DD-r2SCANH predicts that a neutral vacant boron site (Va_B) (site 2 of 2) in Al₂BP₃ (#8) (cell size N_atoms = 72) (remark: doubtful) has a net spin magnetisation per cell of 3 μB.

PBEsol gives the (010) surface of Ga4AlP3Sb2 (Cm) (6.1 Å film) a conduction band minimum below the vacuum level of 4.97 eV.

HSE06 predicts that Hg substituting for Cu (site 1 of 2) in Cu3PSe4 (Pmn21) (8.33% Hg) has a calculated width of the largest electronic gap close to E_F of 0.859 eV and a calculated E_gap (HOMO-LUMO) of 0.000 eV. Experimentally, Cu3PSe4 (Pmn21) has an optical gap of 1.4 eV (at room temperature, by diffuse reflectance, on a powder).

r²SCAN gives Pd₂Sn₃ (#194) an average volume per atom of 21.5 Å³ per atom.